Simulation summary

arsenopyrite-type FeSbS by PET-OMat-S (machine-learned potential) → cell volume per atom 16.6 Å³/atom [measured: volume 16.59 Å³/atom (diffraction)]
CoRhAl₂(110) slab (P4/mmm, tetragonal), 6.2 Å slab by SevenNet-0 (machine-learned potential) → surface energy γ 2.08 J m-2